DFT results

- AlIrTaLi in No. 216: PET-OMat-S+D3(BJ) (machine-learned potential) longitudinal sound speed in the polycrystalline material 5.292 km/s, v_t (polycrystal) 2.992 km/s, elastic Debye temperature θ_D 409.7 K
- Ba2CuO2F2 in I4/mmm, at 8 GPa: WC density of states N(E) averaged over approximately E_F ± 0.2 eV 0.102 states/eV per atom
- Y₃Li₂NaS₆ in No. 12: DFT (PBEsol) v_t (polycrystal) 3.084 km/s, elastic Debye temperature θ_D 371.9 K
- W₂HfSe₈ in No. 164: HSEsol calculated minimum direct band gap 0.859 eV, harmonic average of the effective mass of holes over crystal directions 0.477 m_e
- C₁₆H₁₀O₄S₁₀ in No. 2, under an applied pressure of 2 GPa: rev-vdW-DF2 (remark: doubtful: the cell isn't fully relaxed) volume per atom 11.9 Å³ per atom [experimental value: C16H10O4S10 (P-1) at ambient pressure: volume 13.41 Å³/atom (110 K, diffraction)]
- Sn2S3Se in P3m1, +1% biaxial strain in the (0001) plane: HSE06@PBE calculated minimum direct band gap 1.876 eV
- Al₂Fe₂Y in No. 139, treated as non-magnetic: AM05 (remark: doubtful: it includes the strain energy of another functional's geometry) energy relative to the ferromagnetically initialized state 20.76 meV per Fe atom
- SrCaNi4F12 in C2/m: B1WC maximum spin magnetic moment on a single atom 1.754 μB
- LaAuPb in P63mc, +1.5% shear strain between [1-100] and [0001]: PBE0 calculated energy gap 0.00 eV
- Bi₂Ca₅O₂ in No. 123, under biaxial strain of +1.2% in the (001) plane: PET-MAD-S 1.6 (machine-learned potential) volume per atom 24.7 Å³ per atom
- CaLiH₃ in No. 221: PBEsol+D3(BJ) lowest ω_opt(Γ) (< 0 if imaginary) 321.5 cm⁻¹, ε_∞ (isotropic average) 5.562, n_∞ (orientational average) 2.358, linear birefringence (e-ray index minus o-ray index) 0.000
- Magnéli phase Ti₉O₁₇: BEEF-vdW density of states N(E) averaged over approximately E_F ± 0.4 eV 0.543 states/eV per atom